{"compound": "TaWS2Se2", "space_group": "Cm, #8", "system": "free-standing 2D crystal, 1 layer", "method": "PBE+D3(BJ)", "density of electronic states g(E) within roughly 0.2 eV on either side of the Fermi level [states/eV per atom]": 0.582}
{"compound": "ZnSnF6", "space_group": "Pm", "system": "Pb substituting for Sn, 1 in 4", "method": "PET-OMat-S (machine-learned potential)", "ΔE_sub [eV]": 2.6}
{"compound": "FeCoNi(100) slab", "space_group": "I4mm, #107", "system": "6.2 Å film", "method": "DFT-LDA", "density of electronic states g(E) within roughly 0.2 eV on either side of the Fermi level [states/eV per atom]": 1.122, "spin polarization near E_F [%]": -68.78, "maximum spin magnetic moment on a single atom [Bohr magnetons]": 2.951}
{"compound": "CaF2-type nickel disilicide(111) slab", "system": "12.4 Å film", "method": "DFT-LDA", "electron work function [eV]": 4.7, "experiment": "NiSi2 (Fm-3m): work function = 5.03 eV"}
{"compound": "InSc2N3(11-20) slab", "space_group": "P3m1, #156", "system": "6.9 Å film", "method": "DFT-LDA", "γ_surf [J/m2]": 1.7}
{"compound": "AgAu", "system": "film, in (101) orientation,, about 10 Å thick ({111} on the underlying cubic axes), with Pt for the outermost Ag", "method": "DFT (PBE)", "mean distance to the closest neighbouring atom [Å]": 2.855, "vertical distance between the top and bottom atoms [Å]": 7.197, "substituent–host nearest-neighbor distance in the film [Å]": 2.819}
{"compound": "Th3Rh3AlGa2", "space_group": "Amm2", "method": "PET-MAD-S 1.6 (machine-learned potential)", "atomic volume [A^3/atom]": 20}
{"compound": "β-tin(IV) nitride(0001) slab", "system": "3.4 Å film", "method": "HSE06@PBE", "ionisation energy [eV]": 6.9, "experiment": "Sn3N4 (Fd-3m): ionisation energy = 5.9 eV (film)"}
{"compound": "NbVN2(11-20) slab", "space_group": "P-6m2, #187", "system": "8.6 Å film", "method": "DFT-LDA", "density of electronic states g(E) within roughly 0.2 eV on either side of the Fermi level [states/eV per atom]": 0.587}
{"compound": "MnAu2(001) slab", "space_group": "I4/mmm, #139", "system": "8.6 Å film", "method": "SevenNet-l3i5 (machine-learned potential)", "γ_surf [J/m2]": 1.1}
{"compound": "Pb3Zr2TiO9", "space_group": "P3m1", "method": "PBE0", "calculated electronic band gap [eV]": 4.8}
{"compound": "Mo3InSe3", "space_group": "P63/m", "method": "mBJ", "calculated energy gap between occupied and unoccupied states [eV]": 0.000}
{"compound": "rock-salt lithium bromide(001) slab", "system": "16.2 Å film", "method": "SCAN", "EA [eV]": 1.1}
{"compound": "TiPBr", "system": "sheet", "method": "r2SCAN meta-GGA", "remark": "doubtful", "ionisation energy [eV]": 5.8}
{"compound": "NbWS3Se", "space_group": "P3m1", "system": "As substituting for Se, 25% As", "method": "DFT-LDA", "remark": "doubtful", "density of electronic states g(E) within roughly 0.4 eV on either side of the Fermi level [states/eV per atom]": 0.515}
{"compound": "W4MoN5", "space_group": "Amm2, #38", "method": "DFT (PBE)", "density of electronic states g(E) within roughly 0.4 eV on either side of the Fermi level [states/eV per atom]": 0.540}
{"compound": "Fe2STe", "space_group": "P21/m, #11", "method": "WC", "remark": "doubtful: it includes the strain energy of another functional's geometry", "heat of formation [eV per atom]": -0.2}
{"compound": "NbSiAs(100) slab", "space_group": "P4/nmm, #129", "system": "8.8 Å film", "method": "DFT (PBE)", "mean distance to the closest neighbouring atom [Å]": 2.585, "slab thickness between the outermost nuclei [Å]": 7.008, "minimum interatomic distance [Å]": 2.452}
{"compound": "AuIn4", "space_group": "Ccce", "system": "(110) surface, 11.4 Å film", "method": "DFT (PBE)", "mean distance to the closest neighbouring atom [Å]": 2.845, "slab thickness between the outermost nuclei [Å]": 10.54, "minimum interatomic distance [Å]": 2.802}
{"compound": "ZrTi2N3", "space_group": "I4/mmm", "system": "neutral Ti-on-Zr antisite, 30-atom cell, from the pure elements", "method": "DFT (PBEsol)", "formation energy E_f [eV]": -0.2}
{"compound": "ScGe2SbTe5", "space_group": "P3m1, #156", "system": "V(Te)× center (next to 3 Ge and 3 Sc), 36-atom cell, from the pure elements", "method": "MACE-MPA-0 (machine-learned potential)", "remark": "doubtful: it includes the strain energy of another functional's geometry", "formation energy E_f [eV]": 2.5}
{"compound": "LiGe2N3(110) slab", "space_group": "Cmc21, #36", "system": "4.8 Å film", "method": "PET-MAD-S 1.6 (machine-learned potential)", "γ_surf [J/m2]": 1.5}
{"compound": "Li3Ga2(0001) slab", "space_group": "R-3m, #166", "system": "9.2 Å film", "method": "r2SCAN meta-GGA", "γ_surf [J/m2]": 2.0}
{"compound": "Sc3BiO6", "space_group": "R3", "method": "SCAN", "direction-averaged hole mass m_h (harmonic mean) [m₀]": 7.709}